Computed values

We ran PBE on VPtSi in #216 and found that its formation energy is -0.43 eV/atom.

We ran r²SCAN+D3(BJ) on cubic perovskite cesium tin bromide and found that its computed smallest direct gap is 0.562 eV.

When PtCoGe2 in #26 is calculated with revTPSS (remark: doubtful: it includes the strain energy of another functional's geometry), the formation energy is -0.43 eV/atom.

When AuGaOS in #156 is calculated with PBE, the volume is 17.4 Å³/atom.

We ran PBEsol on InVO3 in #161 (uniaxial strain ∥ [0001]: -3.6%) and found that its lattice constant a is 5.344 Å, its lattice constant c is 13.15 Å, its density is 6.548 g/cm³, its mean distance to the nearest neighbour is 1.999 Å, its shortest distance from O to its first shell of neighbours is 1.970 Å and its longest distance from O to its first shell of neighbours is 2.354 Å.

We ran HSE06 on Ba2ZrPbO6 in #123 and found that its computed band gap is 2.97 eV.

We ran GLLB-SC on Al2BN3 in #186 (external pressure of 4 GPa) and found that its mean electron effective mass is 0.38 m_e.

When In2GaAlAs4 in #111 (constrained to the In2GaAlSb4 lattice) is calculated with PBE (remark: doubtful), the elastic constant C44 is 23.51 GPa, the Poisson's ratio (Hill average) is 0.019, the longitudinal speed of sound in a polycrystal is 3.297 km/s, the transverse speed of sound in a polycrystal is 2.308 km/s and the elastic Debye temperature is 232.1 K.

When CdI2-type iron(II) iodide ((0001) plane strained biaxially by +1%) is calculated with rev-vdW-DF2, the density of states within about 0.4 eV of the Fermi level is 1.027 states/eV per atom, the largest spin moment on one atom is 3.346 μB, the energy relative to the unstrained cell is 1.309 meV/atom and the mean in-plane stress, positive in tension is 0.642 GPa. In experiments on unstrained FeI2 (P-3m1), the ordered moment is 3.7 μB (for Fe).

When Li3VGa2As3 in #15 is calculated with PBE, the lattice constant a is 13.77 Å, the lattice constant b is 6.235 Å, the lattice constant c is 8.629 Å and the β of the conventional cell is 112.9 °.

When Ga3Al3As5Sb in #156 ((0001) plane strained biaxially by +2%) is calculated with LDA, the volume is 23.9 Å³/atom.

When GaAl2N3 in #8 ((010) plane strained biaxially by +0.75%) is calculated with PBEsol, the lattice constant a is 11.57 Å, the lattice constant b is 3.122 Å, the lattice constant c is 7.475 Å, the density is 4.217 g/cm³, the mean distance to the nearest neighbour is 1.906 Å and the shortest distance from Al to its first shell of neighbours is 1.895 Å.

We ran LDA on AuAg3 in #65 and found that its lattice constant a is 5.684 Å, its lattice constant b is 8.025 Å, its lattice constant c is 2.843 Å, its density is 13.33 g/cm³ and its mean distance to the nearest neighbour is 2.840 Å.

We ran PBEsol on cinnabar HgTe in P3121 (at 2 GPa) and found that its change in volume is -5.571 %.

We ran r2SCAN on BiGa2N3 in #8 and found that its computed band gap is 0.81 eV.

When Ga3AlP4 in #38 ((001) plane strained biaxially by -1.5%) is calculated with PBEsol, the static dielectric constant is 12.0.

We ran LDA on RbKH4N2 in #6 and found that its volume is 12.7 Å³/atom.

We ran PET-OMat-S (machine-learned potential) on GdNi2Ge2 in I4/mmm and found that its lowest optical phonon at the zone centre (negative if imaginary) is 62.80 cm⁻¹.

We ran PET-OMat-S (machine-learned potential) on Fe3Pd2 in #139 and found that its lowest optical phonon at the zone centre (negative if imaginary) is 98.65 cm⁻¹.

We ran r2SCAN on LuScSi2O7 in #5 ((100) plane strained biaxially by +3.6%) and found that its mean electron effective mass is 2.58 m_e.

We ran HSE06+D3(BJ) on an atomically thin sheet of InGaSe2 (remark: doubtful: the step to a band edge, which was taken from another method's bands, may not hold here) and found that its ionization energy is 6.36 eV.

When FePtPdNi in #160 is calculated with EAM (force field), the volume is 13.1 Å³/atom.

When WFePtNi in #99 is calculated with PBE, the volume is 13.7 Å³/atom.

We ran PBE on MnFe4B2P in #140 and found that its largest spin moment on one atom is 2.170 μB.

We ran PBE on an atomically thin sheet of thallium(I) iodide (strained +0.5% along both in-plane axes) and found that its electron affinity is 2.62 eV.

When anatase (titanium dioxide) is calculated with PBEsol, the density is 3.908 g/cm³, the mean distance to the nearest neighbour is 1.928 Å, the lattice constant a is 3.770 Å, the lattice constant c is 9.552 Å and the shortest distance from Ti to another atom is 1.928 Å. When it is measured, the density is 3.89 g/cm³ (anatase) and a = 3.78, c = 9.51 Å (anatase, single crystal).

We ran PBEsol on KBiO2 in #166 (constrained to the RbBiO2 lattice) and found that its elastic Debye temperature is 282.1 K.

We ran RPBE on a sheet of HfTe2 and found that its work function is 4.69 eV.

When scandium nitride in #225 (constrained to the TiN lattice) is calculated with revPBE, the density of states within about 0.2 eV of the Fermi level is 0.038 states/eV per atom, the shear modulus (Hill average) is 227.2 GPa, the Young's modulus (Hill average) is 568.6 GPa, the elastic constant C11 is 800.4 GPa, the elastic constant C12 is 171.9 GPa and the elastic constant C44 is 182.4 GPa.

We ran PBE+D3(BJ) on Al3InP4 in #215 (uniaxial strain ∥ [001]: +0.5%) and found that its volume is 21.8 Å³/atom.

We ran SevenNet-0 (machine-learned potential) on GaBP2 in #156 ((0001) plane strained biaxially by -1%) and found that its energy relative to the unstrained cell is 1.729 meV/atom and its mean in-plane stress, positive in tension is -1.774 GPa.

When W3Co3Ge2Si in #189 (constrained to the Ti3Co3Ge2Si lattice) is calculated with PBEsol, the density of states within about 0.2 eV of the Fermi level is 1.203 states/eV per atom.